DFT results

At the PBE+D3 level, trigonal Se (P3221) (remark: doubtful: it relaxed to a cell whose proportions differ from the given one's by over 8%) shows a Hill-averaged shear modulus GH of 15.75 GPa, a VRH-averaged elastic modulus E of 37.61 GPa, a C11 of 26.18 GPa, a C12 of 6.41 GPa and a C13 of 17.31 GPa. In experiments on Se (P3221), the shear modulus is 9 GPa, the Young's modulus is 23.4 GPa (trigonal, isotropic value calculated from elastic data), the C11 is 19.8 GPa (single crystal), the C12 is 7.1 GPa (hexagonal, single crystal, 300 K) and the C13 is 20.2 GPa (at room temperature, on a single crystal).
According to r²SCAN, NiIn3 (Pm-3m) has a DOS within ~0.2 eV of EF of 0.470 states/eV per atom and a mean carrier speed at the Fermi energy of 9.054 10⁵ m/s.
At the LAK level, Cd3Sn5S8 (Fmm2) shows a calculated band gap of 0.2 eV.
At the r²SCAN level, C3 N1 Ti4 (Pm-3m, #221) shows a mean atomic volume of 10 Å³ per atom.
According to GGA-PBEsol, Mo3Ir (Pm-3n) (-1.2% biaxial strain in the (001) plane) has a crystallographic density Dx of 13.43 g cm⁻³, a mean NN distance of 2.523 Å, a minimum first-shell distance around Mo of 2.435 Å, a largest Mo–ligand distance in the first coordination shell of 3.032 Å and a strain perpendicular to the (001) plane of 0.839 %.
According to GGA-PBEsol, Fe3 Ga2 Mn3 (Amm2, #38) (+1.5% (010) biaxial strain) has a lattice parameter along the a axis of 4.145 Å, a cell length b of 4.997 Å, a lattice parameter c of 8.964 Å, a crystallographic density Dx of 8.438 g cm⁻³, a mean NN distance of 2.434 Å and a minimum first-shell distance around Mn of 2.386 Å.
At the MACE-MPA-0 (machine-learned potential) level, Al2 N1 P1 (P-4m2, #115) shows a mean atomic volume of 15 Å³ per atom.
At the WC level, S1 Se1 W1 (P-3m1, #164) shows a calculated Eg (direct) of 1.705 eV. When S1 Se1 W1 (alloy, P63/mmc) is measured, the optical gap is 1.77 eV (1 layer, micro-photoluminescence peak).
At the DFT-LDA level, Cl2 Mn1 S4 Sc2 (I4/mmm, #139) ([110]–[001] shear strain: +0.75%) shows a magnetic moment of 0.3 μB per atom.
At the SevenNet-0 (machine-learned potential) level, Ge1 Ni1 Pt1 Si1 (Pmn21, #31) shows a mean atomic volume of 15 Å³ per atom.
According to GGA-PBEsol, Co1 F2 (P42/mnm, #136) has a mean atomic volume of 11 Å³ per atom. Experimentally, Co1 F2 (P42/mnm) has a volume of 11.68 Å³/atom (diffraction).
At the HSE03 level, Si13 Sn1 (R3, #146) shows a calculated Eg (direct) of 1.857 eV.
At the DFT-LDA level, O6 Pb2 Ti1 Zr1 (R3m, #160) (+0.5% (0001) biaxial strain) shows a hole effective mass mh* harmonically averaged over directions of 0.627 m_0.
At the PET-OMat-S (machine-learned potential) level, LuAu2 (I4/mmm) shows a ΔHf of -0.9 eV atom⁻¹.
At the GGA-PBE level, Al2 N7 Sc5 (C2/m, #12) shows a ΔHf of -1.7 eV atom⁻¹.
According to GGA-PBE, ordered In0.5Ga0.5Sb (P3m1, #156) (+2% (0001) biaxial strain) has a mean atomic volume of 34 Å³ per atom.
According to GGA-PBEsol, O6 Si2 Ti1 (C222, #21) (at 2 GPa) has a mean atomic volume of 15 Å³ per atom.
At the r²SCAN level, Ag3 As1 S3 (C2/c, #15) (uniaxially strained by -2% along [001]) shows a largest Ag–ligand distance in the first coordination shell of 2.585 Å and a mean strain normal to the load axis of 0.742 %.
According to MACE-MPA-0 (machine-learned potential), Ge2 In2 S1 Te4 (Cm, #8) (at 8 GPa) has a mean atomic volume of 25 Å³ per atom.
According to PET-OMat-S (machine-learned potential), FeO (Fm-3m) has a mean atomic volume of 11 Å³ per atom. Experiment gives it a volume of 10.12 Å³/atom (298 K, diffraction).
According to GGA-PBE, a sheet of Mo2 S7 Se1 W2 (+0.5% equibiaxial in-plane strain) has a mean NN distance of 2.427 Å, a separation of the outermost nuclei along the surface normal of 3.330 Å, a minimum first-shell distance around Mo of 2.415 Å and a largest Mo–ligand distance in the first coordination shell of 2.539 Å.
According to PET-OMat-S (machine-learned potential), Cd1 Ge1 N2 (P3m1, #156) (+3% (0001) biaxial strain) has a strain energy of 14.57 meV atom⁻¹ and an average in-plane normal stress (+ tensile, − compressive) of 5.385 GPa.
According to GGA-PBEsol, ordered InP0.5Sb0.5 (R3m, #160) has a mean atomic volume of 30 Å³ per atom.
At the GGA-PBE level, Pd1 Pt1 Si2 (Pmc21, #26) ([010]–[100] shear strain: +4.5%) shows a mean NN distance of 2.436 Å, a minimum first-shell distance around Si of 2.427 Å and a largest Si–ligand distance in the first coordination shell of 2.932 Å.